Formula & Space group & System & Theory & Remark & Result & lab value \\
\hline
rhombohedral BaFe2HfO6 & R3 & - & DFT-PBE & - & cell volume per atom 13 Å^3/atom & - \\
hexagonal SbSi & P63/mmc & - & DFT-PBEsol & doubtful & DOS within ~0.2 eV of E_F 0.173 states/eV per atom; ⟨v_F⟩ 5.908 10⁵ m/s & - \\
trigonal ordered Ta0.5Nb0.5MoP2 & P3m1 & +1.8% shear strain between [1-100] and [0001] & DFT-PBEsol & - & DOS within ~0.2 eV of E_F 0.436 states/eV per atom; E(ε) − E(0) 2.948 meV/atom; shear stress 3.493 GPa & - \\
alpha-cristobalite GeO2 & P41212 & - & DFT (LDA) & - & electron effective mass m* 0.41 m₀ & - \\
orthorhombic HfS3Sn & Pnma & -3% uniaxial strain along [010], other dimensions held & RPBE & - & calculated band gap E_g 0.8 eV & - \\
tetragonal zirconium oxide & P42/nmc & at 8 GPa & PBE+SOC & - & calculated minimum vertical band gap 4.203 eV & ZrO2 (tetragonal, P42/nmc): smallest direct gap 5.87 eV (film, nanostructure, 5 nm layers in Al2O3 nanolaminate, Al2O3 absorption subtracted, optical transmission and reflection) \\
Ta6AlSiC4 & P-6m2 & - & DFT-PBEsol & - & DOS within ~0.4 eV of E_F 0.320 states/eV per atom & - \\
4H-carborundum & - & +2% uniaxial strain along [11-20] & DFT-PBEsol & - & lowest optical-branch frequency at the BZ center (negative for an imaginary mode) 186.2 cm-1 & - \\
rock-salt calcia & - & at 6 GPa & PBE+D3 & doubtful & cell volume per atom 13 Å^3/atom & CaO (Fm-3m) at ambient pressure: volume 13.95 Å³/atom (298 K, diffraction) \\
AlHg & P-6m2 & - & PBE+D3 & doubtful: it relaxed to a cell whose proportions differ from the given one's by over 8% & DOS within ~0.2 eV of E_F 0.376 states/eV per atom; ⟨v_F⟩ 13.08 10⁵ m/s & - \\
L10 TiGa & P4/mmm & +2.4% uniaxial strain along [001] & DFT-r2SCAN & - & DOS within ~0.2 eV of E_F 0.608 states/eV per atom; ⟨v_F⟩ 4.740 10⁵ m/s; E(ε) − E(0) 3.513 meV/atom; uniaxial stress (tension positive) 3.374 GPa & - \\
trigonal ordered HfS1.8Se0.2 & P3m1 & - & DFT-PBE & - & electron effective mass m* 0.57 m₀ & - \\
hexagonal As2Ga3P & P63mc & +0.8% biaxial strain in the (10-10) plane & PET-MAD-S 1.6 (machine-learned potential) & - & E(ε) − E(0) 1.424 meV/atom; mean in-plane stress (negative in compression) 1.228 GPa & - \\
monoclinic potassium wolframate & C2/m & +0.8% biaxial strain in the (001) plane & DFT-PBEsol & - & lowest optical-branch frequency at the BZ center (negative for an imaginary mode) 29.03 cm-1 & - \\
monoclinic Ba2O5Sb2 & P21/c & - & DFT-r2SCAN & - & electron effective mass m* 0.57 m₀ & - \\
monoclinic ordered Ge0.5Si2.5N4 & Pm & -1.6% biaxial strain in the (001) plane & GFN1-xTB (tight binding) & - & E(ε) − E(0) 5.984 meV/atom; mean in-plane stress (negative in compression) -5.272 GPa & - \\